r²SCAN predicts that Al$_{2}$LaPt$_{4}$Zn (space group R$\bar{3}$m) has a volume of 17.6 Å³/atom.
r²SCAN gives B$_{2}$La$_{2}$N$_{2}$NiRh (space group P$\bar{4}$m2) a volume of 13.5 Å³/atom.
r²SCAN predicts that AsIrNaO$_{6}$ (space group P$\bar{3}$1c) has a volume of 12.3 Å³/atom.
r²SCAN predicts that RhSnTi (space group P6$_{3}$/mmc) has a volume of 16.8 Å³/atom.
r2SCAN+rVV10 gives C4H8BrNO2 (space group P212121) a volume of 9.7 Å³/atom. Experimentally, C4H8BrNO2 (P212121) has a volume of 9.98 Å³/atom (90 K, diffraction).
r2SCAN+rVV10 gives As$_{4}$Ba$_{3}$Ta (space group Pnma) a volume of 31.2 Å³/atom.
r²SCAN gives CdRh$_{3}$Zr$_{2}$ (space group P$\bar{3}$m1) a volume of 17.1 Å³/atom.
r²SCAN predicts that LiMoTcN3 (space group P21/m) has a volume of 10.0 Å³/atom.
r2SCAN+U gives BaFeGdNiO$_{5}$ (space group P4mm) a volume of 12.9 Å³/atom.
r²SCAN predicts that PdPtSn$_{2}$Sr (space group P4/nmm) has a volume of 23.2 Å³/atom.
r2SCAN+rVV10 gives Gd4SnSe3 (space group I4/mmm) a volume of 26.0 Å³/atom.
r2SCAN+U predicts that NaCeF4 (space group I41/amd) has a volume of 14.7 Å³/atom.
r²SCAN predicts that Ca$_{3}$InN (space group Pm$\bar{3}$m) has a volume of 23.9 Å³/atom.
r2SCAN+rVV10 predicts that As$_{4}$Na$_{2}$Ra (space group C2/c) has a volume of 27.0 Å³/atom.
r²SCAN gives FeH$_{6}$MnRb$_{2}$ (space group P$\bar{3}$m1) a volume of 14.9 Å³/atom.
r²SCAN predicts that Tm2NiSn6 (space group Cmmm) has a volume of 23.6 Å³/atom.
r2SCAN+rVV10 gives CuKSnTe$_{3}$ (space group P2$_{1}$/m) a volume of 31.7 Å³/atom.
r²SCAN predicts that SrAg3Au (space group Cmcm) has a volume of 22.9 Å³/atom.
r²SCAN predicts that V5W2Cr (space group I4/mmm) has a volume of 13.7 Å³/atom.
r2SCAN+rVV10 predicts that C30H48O2 (space group P-1) has a volume of 7.7 Å³/atom.
r²SCAN predicts that Zn3In2O6 (space group P1) has a volume of 12.6 Å³/atom.
r2SCAN+rVV10 predicts that HfKRbS$_{3}$ (space group C2/c) has a volume of 29.5 Å³/atom.
r²SCAN predicts that CsCu$_{2}$Se$_{2}$ (space group I4/mmm) has a volume of 24.1 Å³/atom.
r²SCAN predicts that Ba3Pb2TeO9 (space group P-1) has a volume of 16.1 Å³/atom.
r²SCAN predicts that InZr$_{3}$ (space group I4/mmm) has a volume of 22.5 Å³/atom. Measurements on InZr3 (Pm-3m) find a volume of 22.18 Å³/atom (diffraction).
r2SCAN+U gives Ca2Ni2O5 (space group Pbam) a volume of 11.1 Å³/atom.
r²SCAN gives DyNi3Al9 (space group R32) a volume of 15.9 Å³/atom.
r²SCAN predicts that Ca4Cu5Sn3 (space group Cm) has a volume of 21.3 Å³/atom.
r2SCAN+U gives NiO$_{22}$Sr$_{2}$V$_{11}$ (space group Pm) a volume of 10.6 Å³/atom.
r2SCAN+rVV10 gives Ba$_{6}$PSb$_{2}$Se (space group P2$_{1}$/c) a volume of 42.3 Å³/atom.
r²SCAN gives Y2MnRh3Ge4 (space group P-4m2) a volume of 17.8 Å³/atom.
r2SCAN+U+rVV10 gives CaCl$_{6}$CrPb (space group Cc) a volume of 26.9 Å³/atom.